Calculated properties

Sr2RuSnO6 (space group I4/m), -0.5% uniaxial strain along [001] by GGA-PBEsol → cell volume per atom 12.6 Å3/atom
tetragonal Ni2Al5 (space group I4/mmm), under uniaxial strain of +1.2% in the [110] direction by GGA-PBEsol → mean strain normal to the load axis -0.314 %
tetragonal HfVO4 (space group I-4m2), under biaxial strain of -1% in the (001) plane by GGA-PBE → cell parameter a 3.836 angstrom, lattice constant c 10.21 angstrom, ρ_calc 6.491 g/cm³, average distance from each atom to its closest neighbor 1.965 angstrom, smallest first-neighbour distance of oxygen 1.952 angstrom, longest O bond length in the first coordination shell 2.187 angstrom
trigonal Mo2S3Te (space group P3m1), under biaxial strain of -3% in the (0001) plane by r2SCAN+D3(BJ) → strain component in the direction normal to (0001) 1.225 %
HfSiO4 (space group Cmmm) by WC → calculated band-gap energy 1.84 eV [observed: HfSiO4 (amorphous): band gap = 6.0 eV]
monoclinic Ge3Si3N8 (space group Cc), under biaxial strain of +3% in the (010) plane by PET-OMAD-S+D3(BJ) (machine-learned potential) → cell volume per atom 11.7 Å3/atom
rhombohedral Cs2FCl (space group R-3m), under biaxial strain of +1.2% in the (0001) plane by HSE06@PBE → calculated band-gap energy 6.37 eV
LiTaO3 (space group Cmcm) by GGA-PBE → cell volume per atom 14.5 Å3/atom [observed: LiTaO3 (R3c): volume = 10.57 Å³/atom (293 K, diffraction)]
cubic IrInBi (space group F-43m) by r²SCAN → cell volume per atom 23.2 Å3/atom
tetragonal PdAuPb4 (space group I422), under biaxial strain of -2.4% in the (001) plane by GGA-PBEsol → electronic density of states near the Fermi level (within about 0.2 eV) 0.421 states/eV per atom
orthorhombic ZrTiSi2 (space group Pmn21), under biaxial strain of -1.2% in the (001) plane by GGA-PBE → longest Si bond length in the first coordination shell 2.935 angstrom, strain component in the direction normal to (001) 0.633 %
WMoSe4 (space group P-6m2), +1% biaxial strain in the (0001) plane by GFN1-xTB (tight binding) (remark: doubtful: it relaxed to a cell whose proportions differ from the given one's by over 8%) → lowest optical phonon frequency at Γ (imaginary shown as negative) 19.08 cm-1
hcp Co (space group P63/mmc), at p = 10 GPa by GGA-PBEsol → cell parameter a 2.427 angstrom, lattice constant c 3.919 angstrom, ρ_calc 9.793 g/cm³, average distance from each atom to its closest neighbor 2.409 angstrom, smallest first-neighbour distance of cobalt 2.409 angstrom, longest Co bond length in the first coordination shell 2.427 angstrom [observed: Co (P63/mmc) at ambient pressure: a = 2.5 Å, density = 8862 kg/m³ (300 K)]
rhombohedral Fe6CuSn4 (space group R-3m), at p = 5 GPa by GGA-PBEsol → magnetization M 1.10 μB per atom
trigonal GeSi3 (space group P3m1), under biaxial strain of +1.5% in the (0001) plane by GGA-PBE → cell volume per atom 21.8 Å3/atom
orthorhombic AlB2N3 (space group Amm2) by PBE+D3(BJ) (remark: doubtful) → direction-averaged hole mass mh (harmonic mean) 1.319 m0
auricupride (AuCu3), uniaxially strained by +3% along [001], zero transverse strain by AM05 → lowest optical phonon frequency at Γ (imaginary shown as negative) 121.3 cm-1
Li4NiHg2Sn (space group R3m), +0.8% uniaxial strain along [0001] by PET-OMat-S (machine-learned potential) → energy difference ΔE with respect to the unstrained lattice 0.225 meV per atom, longitudinal stress in uniaxial tension (+) or compression (−) 0.542 GPa
trigonal InGaBAs3 (space group P3m1) by PET-OMAD-S (machine-learned potential) → G_Hill 34.23 GPa, polycrystalline Young's modulus (Hill) 88.40 GPa, single-crystal elastic constant C11 110.0 GPa, single-crystal elastic constant C12 45.33 GPa, single-crystal elastic constant C13 41.85 GPa, single-crystal elastic constant C33 166.2 GPa
monoclinic K2NaNi2O4 (space group C2/c) by PBE+U → cell parameter a 5.975 angstrom, unit cell dimension b 9.382 angstrom, lattice constant c 10.95 angstrom, conventional unit cell angle β 91.30 degrees
monoclinic Pt3Cd4 (space group C2/m), under biaxial strain of -0.5% in the (001) plane by GGA-PBE → cell parameter a 12.49 angstrom, unit cell dimension b 4.450 angstrom, lattice constant c 5.587 angstrom, ρ_calc 11.71 g/cm³, average distance from each atom to its closest neighbor 2.744 angstrom, smallest first-neighbour distance of platinum 2.716 angstrom
tetragonal WTaGe2Si2 (space group P4mm) by LDA → electronic density of states near the Fermi level (within about 0.2 eV) 0.257 states/eV per atom
orthorhombic Ga3N2As (space group Imm2) by LDA → cell volume per atom 14.2 Å3/atom
tetragonal Ba2CaHf3O9 (space group P4/mmm) by LDA (remark: doubtful) → direction-averaged hole mass mh (harmonic mean) 1.291 m0
B1 ZrN by GGA-PBEsol → electronic density of states near the Fermi level (within about 0.2 eV) 0.325 states/eV per atom, ⟨vF⟩ 10.46 10⁵ m/s, G_Hill 157.9 GPa, polycrystalline Young's modulus (Hill) 395.4 GPa, single-crystal elastic constant C11 583.9 GPa, single-crystal elastic constant C12 106.4 GPa [observed: shear modulus = 160 GPa, Young's modulus = 510 GPa (fcc), C11 = 471 GPa (rock salt), C12 = 88 GPa (rock salt)]
orthorhombic Pd2InSb (space group Pmma) by MACE-MPA-0 (machine-learned potential) → G_Hill 23.01 GPa, polycrystalline Young's modulus (Hill) 63.20 GPa
Ti2SiGe (space group Pmmm) by PET-OMat-S (machine-learned potential) → cell volume per atom 15.5 Å3/atom
monoclinic CdZn3SeSTe2 (space group Cm) by PBE0 → calculated smallest valence-to-conduction band gap at the same k-point 2.204 eV
TaNbCN (space group Pm), -1.5% uniaxial strain along [100] by GGA-PBEsol → electronic density of states near the Fermi level (within about 0.2 eV) 0.598 states/eV per atom, energy difference ΔE with respect to the unstrained lattice 1.500 meV per atom, longitudinal stress in uniaxial tension (+) or compression (−) -2.218 GPa
orthorhombic GaAlN2 (space group Pmn21) by MACE-MPA-0+D3(BJ) (machine-learned potential) → bulk modulus 182 GPa
orthorhombic SrCaAsBr (space group Pmm2), fixed SrCaAsI cell by r²SCAN → calculated smallest valence-to-conduction band gap at the same k-point 1.234 eV
rhombohedral HgZnSn2O6 (space group R3) by GGA-PBE → ρ_calc 7.687 g/cm³, average distance from each atom to its closest neighbor 2.098 angstrom, cell parameter a 5.523 angstrom, lattice constant c 14.70 angstrom, mean distance between the mercury site and the 6 closest atoms 2.483 angstrom